Computed values

Within r2SCAN meta-GGA, an atomically thin sheet of BP [P-6m2] (1L) is found to have a theoretical smallest direct gap of 1.112 eV. When BP (F-43m) is measured, the smallest direct gap is 4.25 eV (film, photo- and electroreflectance).
TaNbO5 (100) [Pmn21] (t_film = 3.8 Å) was studied in revTPSS, where its theoretical smallest direct gap equals 3.008 eV.
A slab cut parallel to the (001) plane of NaCl (ca. 14 Å thick) was studied in r2SCAN meta-GGA, where its theoretical smallest direct gap equals 5.940 eV.
An atomically thin sheet of ordered W0.5Mo0.5S2 [C2/m] (2-layer slab) was studied in HSE06@PBE, where its theoretical smallest direct gap equals 2.199 eV. In the lab, bulk W0.5Mo0.5S2 (alloy, P63/mmc) shows a smallest direct gap of 1.86 eV (300 K, A exciton transition energy, exciton binding not added).